With r2SCAN, we obtain for monoclinic Ga2S3 [C2/c, no. 15] a formation energy from the elements of -0.76 eV/atom. Measurements on Ga2S3 (Cc) find a formation enthalpy of -516 kJ/mol (298 K, thermochemical tables).